When PtAu [P-6m2, no. 187] is calculated with DFT-LDA, the volume is 15.7 Å³ per atom.

When AgNSe₃ [R3c, no. 161] is calculated with SCAN, the calculated band gap is 0.00 eV.

We ran rev-vdW-DF2 on InGa₃Se₄ [Cm, no. 8] ((100) biaxial strain, ε = +1.6%) (remark: doubtful: the gap is so narrow that the bands may be crossed or inverted) and found that its calculated smallest direct gap is 0.091 eV.

When Ba2ZrTiO6 [P4/mmm] (+2.4% uniaxial strain along [110]) is calculated with DFT (PBE), the volume is 14.3 Å³ per atom.

When vacancy-ordered double perovskite cesium tellurium chloride (at a pressure of 1 GPa) is calculated with DFT (PBEsol), the calculated smallest direct gap is 2.691 eV.

We ran DFT (PBEsol) on InAlPSb [P3m1] (+1.5% biaxial strain in the (11-20) plane) and found that its energy relative to the unstrained cell is 4.226 meV/atom and its mean in-plane stress, positive in tension is 1.674 GPa.

We ran PBE+D3 on Zn₂NCl [R3m, no. 160] ((0001) biaxial strain, ε = +1%) (remark: doubtful: the gap is so narrow that the bands may be crossed or inverted) and found that its calculated band gap is 0.06 eV. In experiments on unstrained Zn2NCl (Pna21), the band gap is 3.21 eV.

When Zr₃Ge₃N₈ [Imm2, no. 44] (uniaxial [001] strain of -1%) is calculated with DFT (PBE), the lattice constant a is 6.023 Å, the lattice constant b is 6.339 Å, the lattice constant c is 9.131 Å, the density is 5.750 g/cm³, the mean distance to the nearest neighbour is 1.983 Å and the shortest distance from Zr to its first shell of neighbours is 2.047 Å.